First-principles data

Formula & Symmetry & Case & experiment & Functional & Result \\
\hline
Sr$_{4}$HfO$_{6}$ & #167 & neutral H$_{\mathrm{i}}$, calculated in a cell of 44 atoms & - & DFT-HSE06 & calculated largest energy gap near the Fermi level 5.063 eV; calculated energy gap between occupied and unoccupied states 0.000 eV; highest spin moment of any atom 0.052 μB \\
Mg2SiO4 & P-3m1 & Pt substituting for Mg (site 2 of 2), 1 in 12 & undoped Mg2SiO4 (forsterite, Pnma): band gap 8.4 eV (single crystal) & MN15 & calculated largest energy gap near the Fermi level 5.220 eV; calculated energy gap between occupied and unoccupied states 5.220 eV; total spin magnetic moment of the cell 2 μB; highest spin moment of any atom 1.452 μB \\
ilmenite-type CaSnO$_{3}$ & - & Pb$_{\mathrm{Sn}}$, substituted fraction x = 1/8 & undoped CaSnO3 (R-3): band gap 4.4 eV (powder, optical absorption) & LC-ωPBE & calculated largest energy gap near the Fermi level 9.863 eV; calculated energy gap between occupied and unoccupied states 9.863 eV \\
LaLu2TaO7 & Cmcm & W substituting for Ta, 1 in 4 & - & r2SCAN+D3(BJ) & calculated largest energy gap near the Fermi level 2.391 eV; calculated energy gap between occupied and unoccupied states 0.739 eV \\